DFT (r2SCAN) predicts that monoclinic SnGe4Si7 [Cm, No. 8] (+2.25% strain along [010], no Poisson relaxation) has a conduction-band effective mass of 0.30 m_0.
DFT (r2SCAN) predicts that monoclinic HgCd3STe3 [Pm, No. 6] (remark: doubtful: the gap is so narrow that the bands may be inverted) has a hole effective mass mh* harmonically averaged over directions of 0.132 m_0.
revPBE predicts that tetragonal spinel lithium zinc niobate [P4322, No. 95] has a computed band gap Eg of 4.0 eV.
DFT (PBEsol) predicts that tetragonal ZrHf2SiO8 [I-4m2, No. 119] ((001)-plane biaxial strain: +1.5%, cell clamped out of plane) (remark: doubtful) has a hole effective mass mh* harmonically averaged over directions of 4.004 m_0.
Experiment gives Sn (I41/amd) a shear modulus of 20 GPa and a Young's modulus of 50 GPa. DFT (PBEsol) gives bct tin [I4/mmm, No. 139] a density of states N(E) averaged over approximately EF ± 0.2 eV of 0.546 states/eV per atom, an average band velocity magnitude at EF of 15.24 10⁵ m/s, a Voigt–Reuss–Hill shear modulus of 13.12 GPa, a Hill-averaged Young's modulus of 36.52 GPa, an elastic stiffness coefficient c11 of 62.09 GPa and an elastic stiffness coefficient c12 of 49.48 GPa.
Measurements on H4CoO2Cl2 (C2/m) find an ordered moment of 3.3 μB (for Co). DFT (PBE) predicts that monoclinic H4CoO2Cl2 [C2/m, No. 12] has a highest spin magnetic moment among all atomic sites of 2.506 Bohr magnetons.
PET-OMat-S (machine-learned potential) gives cubic Ti2EuSrO6 [Fm-3m, No. 225] (at 12 GPa) a V/N of 11 Å3/atom.
DFT (PBE) predicts that monoclinic NbHfO4 [C2/m, No. 12] (remark: doubtful: the gap is so narrow that the bands may be crossed or inverted) has a computed lowest direct band-gap energy E_dir of 0.197 eV.
DFT (PBEsol) gives monoclinic GaIn3Sb4 [Cm, No. 8] (remark: without LO-TO splitting) a highest-frequency Γ mode without LO–TO splitting of 203 1/cm.
DFT (r2SCAN) predicts that tetragonal NaSb [P4/mmm, No. 123] has a density of states N(E) averaged over approximately EF ± 0.2 eV of 0.282 states/eV per atom and an average band velocity magnitude at EF of 12.26 10⁵ m/s.
DFT (PBE) predicts that Ga4NAs3 [Cmmm] has a maximum first-shell bond length around gallium of 2.681 Å.
MACE-MPA-0+D3(BJ) (machine-learned potential) predicts that tetragonal Ba2SeS [P4/mmm, No. 123] ((001) in-plane biaxial strain of +3.6%) has a V/N of 36 Å3/atom.
PBE+U predicts that hexagonal MnBe3RbF9 [P-6c2, No. 188] has a highest spin magnetic moment among all atomic sites of 4.690 Bohr magnetons.
PBE+U gives rhombohedral AlGa2Gd [R-3m, No. 166] a highest spin magnetic moment among all atomic sites of 6.920 Bohr magnetons.
DFT (r2SCAN) predicts that trigonal NiCo2Cu3 [P-3m1, No. 164] has a V/N of 11 Å3/atom.
DFT (PBEsol) predicts that monoclinic Mg6TeS2Se3 [C2, No. 5] has an E_f of -1.2 eV/atom.